GFN1-xTB (tight binding) predicts that ordered In0.5Ga0.5N (space group Pmn2_1) (+2% strain applied along the [010] axis) has a V/N of 15.0 A^3/atom. PET-OMat-S (machine-learned potential) gives ordered CoGe0.25Si0.75 (space group R3) (+1.5% shear, axes [0001] and [11-20]) an E(ε) − E(0) of 0.832 meV/atom and a tangential stress of 1.541 GPa. DFT-PBE gives Sc2AlN3 (space group Immm) a calculated density of 4.147 g cm⁻³, an average nearest-neighbor distance of 2.141 Å, a lattice parameter along the a axis of 3.085 Å, a b lattice parameter of 4.466 Å, a c lattice constant of 9.236 Å and a mean distance between the aluminum site and the 6 closest atoms of 2.149 Å. PBE+D3(BJ) gives TaWSSe3 (space group P3m1) ((0001) in-plane biaxial strain of +0.75%) an out-of-plane strain ε_⊥ for the (0001) orientation of -0.196 %. GLLB-SC gives GeSi11 (space group Cm) a directionally averaged hole effective mass (harmonic mean) of 0.269 mₑ. PBE+SOC predicts that alpha-CsSnI3 has an incompressibility of 15 GPa. GLLB-SC gives ordered Sn0.5Ge0.5Se0.5Te0.5 (space group Pmn2_1) (+1.5% strain applied along the [100] axis) an effective mass of electrons of 0.24 mₑ. PET-OMAD-S+D3(BJ) (machine-learned potential) predicts that AgInCl4 (space group C2/m) ((100) in-plane biaxial strain of +1.5%, no out-of-plane cell relaxation) has a lowest zone-centre optic mode frequency (negative when imaginary) of 34.47 cm-1. vdW-DF-C09 gives γ-GaSe (space group R3m) a relative energy E_rel (reference: P63mc structure) of -1.15 meV/atom. DFT-PBE gives antifluorite K2Se a theoretical direct band gap of 2.278 eV. SevenNet-l3i5 (machine-learned potential) predicts that K2NiF4 (space group I4/mmm) (+2.25% shear, axes [100] and [001]) has an E(ε) − E(0) of 0.409 meV/atom and a tangential stress of 0.375 GPa. DFT-PBEsol predicts that CuZnCr4O8 (space group I-4m2) has a lattice parameter along the a axis of 5.903 Å, a c lattice constant of 8.026 Å, a calculated density of 5.521 g cm⁻³, an average nearest-neighbor distance of 1.952 Å, a min. Zn–1NN distance of 1.954 Å and a d_max from Zn to its first coordination shell of 1.954 Å. As measured, Ga2O3 (β, C2/m) has an electron mass of 0.28 m_e (single crystal, approximate). DFT (r2SCAN) predicts that Ga2O3 (space group P-3m1) has an effective mass of electrons of 0.29 mₑ. optB88-vdW gives PdPtSe2 (space group R3m) a DOS within ~0.2 eV of E_F of 0.608 states/eV per atom and an average band velocity magnitude at E_F of 5.811 10⁵ m/s. DFT-PBEsol gives Al2GaSb2As (space group P3m1) a theoretical band gap of 0.00 eV. HSE03 predicts that Ta3VO10 (space group Amm2) (remark: doubtful: the cell's symmetry or starting geometry may have kept it from a lower structure) has a theoretical band gap of 2.99 eV. Measurements on NiSO4 (Cmcm) find an ordered moment of 2.1 μB (CrVO4 type, for Ni, neutron diffraction). DFT (r2SCAN) gives NiSO4 (space group Cmcm) a maximum spin magnetic moment on a single atom of 1.730 μB. DFT-PBE predicts that ordered Ba0.5Sr0.5TiO3 (space group P4/mmm) has a calculated density of 5.502 g cm⁻³, an average nearest-neighbor distance of 2.140 Å, a lattice parameter along the a axis of 3.977 Å, a c lattice constant of 7.951 Å and a mean distance between the titanium site and the 6 closest atoms of 1.988 Å. DFT-PBEsol predicts that Na2SiO3 (space group Cmc2_1) ((010) in-plane biaxial strain of -1%) has an E(ε) − E(0) of 1.093 meV/atom and a direction-averaged in-plane stress σ_ip (positive for tension) of -1.175 GPa. DFT (r2SCAN) predicts that CsCl-type CaTl (space group Pm-3m) (remark: without LO-TO splitting) has a highest Γ-point phonon frequency of 131 cm-1. DFT (LDA) predicts that CdMnTi2O6 (space group R3) ((0001) in-plane biaxial strain of -0.75%) has a net magnetization of 0.50 μB per atom. DFT-PBEsol predicts that GeSi2N4 (space group Cc) ((001) in-plane biaxial strain of -2.25%, no out-of-plane cell relaxation) has an average nearest-neighbor distance of 1.731 Å, a min. Ge–1NN distance of 1.797 Å and a d_max from Ge to its first coordination shell of 1.818 Å. DFT-PBEsol predicts that HgZn2S2Se (space group P3m1) has an effective mass of electrons of 0.07 mₑ. DFT-PBE predicts that BiRuO3 (space group R3c) has an incompressibility of 141 GPa. PET-OMat-S (machine-learned potential) predicts that TiBiAl2O6 (space group R3) has a lowest zone-centre optic mode frequency (negative when imaginary) of 125.1 cm-1. revTPSS gives CuAu-type In0.5Ga0.5P a directionally averaged hole effective mass (harmonic mean) of 0.170 mₑ. DFT-PBEsol gives HfTi6C2N5 (space group R3m) (-3.6% biaxial strain in the (0001) plane) a V/N of 9.3 A^3/atom. PET-OMat-S (machine-learned potential) predicts that Co3Pd3Sb2 (space group P4mm) has an incompressibility of 137 GPa. WC gives ordered Hf0.5Zr0.5O2 (space group Pban) a theoretical band gap of 4.15 eV. B3PW91 gives ordered Si0.5Sn0.5 (space group P6_3mc) a theoretical band gap of 1.22 eV. optB88-vdW gives Pd3Nb2S8 (space group Pbam) a theoretical direct band gap of 0.782 eV. Experiment gives CaSi (Cmcm) a formation enthalpy of -99.21 kJ/mol (powder, 298 K, Knudsen effusion mass spectrometry and microbalance). PBE+D3(BJ) predicts that CrB-type CaSi (space group Cmcm) has a ΔE_f of -0.59 eV/atom.